Computed values

With r2SCAN, we obtain for the (11-20) face of Fe-Ir-Pd compound FeIr2Pd [R3m, no. 160] (6.7 Å film) a magnetic moment per atom of 0.84 μB/atom.

With HSE06, we obtain for Ca4IrO6 (calcium iridium oxide) [R-3c, no. 167] a calculated largest gap near EF of 2.706 eV, a calculated energy of the lowest unoccupied state relative to the highest occupied state of 0.988 eV and a maximum spin magnetic moment on a single atom of 0.688 μ_B. As measured, it has an ordered moment of 0.42 μB (for Ir, taking the moments' arrangement from a calculation, at 4 K, by neutron diffraction, on a powder).